At the SG4 level, La3AlGa3 (Imm2) shows a mean atomic volume of 25.5 A^3/atom.

At the r2SCAN level, GaCo4Mn3 (I4/mmm) shows a mean atomic volume of 11.4 A^3/atom.

According to rVV10, ReMo4S9Te (Cm) has a mean atomic volume of 19.4 A^3/atom.

At the SOGGA level, InHgPd2Sc4 (C2/m) shows a mean atomic volume of 19.3 A^3/atom.

According to r2SCAN-L, Ag2CdSnSe4 (Fmm2) has a mean atomic volume of 28.5 A^3/atom.

According to r2SCAN, TaSnO3 (C2) has a mean atomic volume of 16.8 A^3/atom. As measured, TaSnO3 (Pm-3m) has a volume of 11.68 Å³/atom (diffraction).

At the CHGNet 0.3.0 (machine-learned potential) level, La3Zn2 (I4/mmm) shows a mean atomic volume of 28.9 A^3/atom.

At the PBEsol level, AgNi2Co2Nb (Imm2) shows a mean atomic volume of 12.2 A^3/atom.